Compound & Symmetry & Case & Method & Remark & Result & experimental value \\
\hline
AlO3Sc & #156 & nanosheet, number of layers: 1 & PBE+D3(BJ) & - & formation energy -3.09 eV/atom & - \\
AlNbO4 & #4 & - & hybrid DFT (HSE06) & - & theoretical smallest direct gap 4.211 eV & - \\
Ge & - & (111) slab, 6.6 Å film with H-terminated surfaces & DFT-LDA & - & surface energy relative to the bulk and H2 molecules 0.160 J/m² & - \\
cubic O3SrTi & #221 & - & revPBE & - & theoretical band gap 1.78 eV & band gap = 3.2 eV (bulk) \\
Al2Ga3InN6 & #8 & Mn on the Al site (Mn_Al) (site 1 of 2), 25% Mn-doped & PW91 & doubtful & theoretical widest gap near the Fermi level 0.493 eV & - \\
CrNbO4 & #109 & - & DFT (PBE) & - & theoretical band gap 0.82 eV & CrNbO4 (alloy, P42/mnm): band gap = 2.39 eV (UV-vis diffuse reflectance) \\
ordered Na0.5Li0.5BaH3 & #225 & Pb on the Na site (Pb_Na), 1/4 substitution & DFT (PBE) & - & lattice constant a 8.367 Å; mean distance from the doped site to its 6 nearest neighbours 2.263 Å; change in volume per atom 4.350 % & - \\
monoclinic InGaO3 & C2/m & (100) surface, 6.4 Å film & DFT (PBEsol) & - & ionization potential 6.82 eV & - \\
CNZr2 & #166 & Ta on the Zr site (Ta_Zr), 1/14 substitution & DFT (PBEsol) & - & density of states within about 0.4 eV of the Fermi level 0.257 states/eV per atom & - \\
corundum (Al2O3) & - & - & SevenNet-0 (machine-learned potential) & - & formation energy -3.04 eV/atom & formation enthalpy = -1675.7 kJ/mol (rhombohedral, 298 K) \\
GeIn6N8Zn & #156 & neutral N vacancy (V_N) (site 4 of 4), simulation box of 32 atoms & DFT (PBEsol) & - & theoretical gap between filled and empty levels 0.000 eV & - \\
ordered SrZr0.5Ti0.5O3 & #87 & (100) slab, 11.2 Å thick layer & RPBE & - & theoretical band gap 2.97 eV & - \\